With GGA-PBEsol, we obtain for the (110) face of Zr2AuZn in P4/mmm (8.7 Å thick) a γ_surf of 1.65 J m-2.

Calculations on BaSr3Cu2As2O2 in Pm with SOGGA11 yield a formation energy of -1.28 eV/atom.

Calculations on the (001) surface of NbNi4P2 in P42/mnm (7.0 Å film) with r2SCAN meta-GGA yield a ⟨dNN⟩ of 2.253 Å, a geometric slab thickness excluding atomic radii of 5.420 Å and a shortest interatomic contact of 2.173 Å.

Calculations on Bi substituting for Te (Bi_Te) in AuSbTe2 in Cmmm (substitution level 1/16) with r2SCAN meta-GGA yield a unit-cell edge length a of 5.986 Å, a lattice constant b of 8.485 Å, a c lattice constant of 4.287 Å, a doped-site bond distance d_avg, averaged over the 6 nearest neighbours of 3.032 Å and a relative change in volume per atom of 0.580 %.

Experimentally, undoped YInO3 (P63cm) has a band gap of 3.8 eV (powder, diffuse reflectance edge). Calculations on Pb substituting for Y (Pb_Y) (site 2 of 2) in hexagonal YInO3 in P6_3cm (substitution level 1/6) with DD-RSH-CAM (remark: doubtful) yield a computed largest energy gap near the Fermi level of 1.639 eV.

Calculations on a neutral Si monovacancy (V_Si) (site 2 of 7) in SnGe2Si7 in P1 (30-atom host supercell) with GGA-PBEsol (remark: doubtful) yield a total magnetization of the cell of 0.109 μ_B and a maximum local spin moment of 0.009 μ_B.

Calculations on As substituting for S (As_S) (next to 2 Cd and 2 Mg) in Mg2CdZn2S5 in I-4m2 (substitution level 1/25) with HISS yield a computed gap between the highest occupied and lowest unoccupied levels of 1.728 eV, a total magnetization of the cell of 1 μ_B and a maximum local spin moment of 0.405 μ_B.

With rigid-ion Morse (force field), we obtain for SrCaZn2O4 in Pmn2_1 a bulk modulus B0 of 90 GPa.

With mBEEF, we obtain for MnIr2Co in I-4m2 a magnetic moment per atom of 1.07 μB per atom.

With r2SCAN meta-GGA, we obtain for Y substituting for Hf (Y_Hf) (6-fold site) in Ca4Hf4O11 in Pm (substitution level 1/8) a total magnetization of the cell of 1 μ_B and a maximum local spin moment of 0.032 μ_B.

Calculations on Ni8N in Fm-3m with GGA-PBEsol yield a N(E) within ~0.4 eV of EF of 1.515 states/eV per atom, a degree of spin polarisation around EF of -32.86 % and a maximum local spin moment of 0.629 μ_B.

Experimentally, AgCl (Fm-3m) has an ionisation energy of 7.55 eV (UPS). With HSE06 hybrid DFT, we obtain for the (11-20) face of AgCl in R3m (4.2 Å thick) a VBM depth below vacuum of 6.79 eV.